DFT results

| compound | space group | case | method | result | expt. |
|---|---|---|---|---|---|
| cubic boron nitride | - | +3% biaxial strain in the (001) plane, other dimensions held | PBE+D3 | strain-induced change in total energy 29.68 meV per atom; half-trace of the in-plane stress tensor (compression negative) 25.74 GPa | - |
| rock-salt MgS | Fm-3m | - | GW (G0W0@PBE) | computed bandgap 4.3 eV | - |
| AlB2N2P | P3m1 | -3% biaxial strain in the (0001) plane | DFT (PBEsol) | Hill shear modulus 81.16 GPa; Young's modulus (Voigt–Reuss–Hill average) 217.1 GPa; C11 344.5 GPa; C12 114.3 GPa; C13 151.1 GPa; C33 544.9 GPa | - |
| sylvite (muriate of potash) | - | - | PET-OMAD-S (machine-learned potential) | V/N 30 Å3/atom | volume = 31.08 Å³/atom (298 K, diffraction) |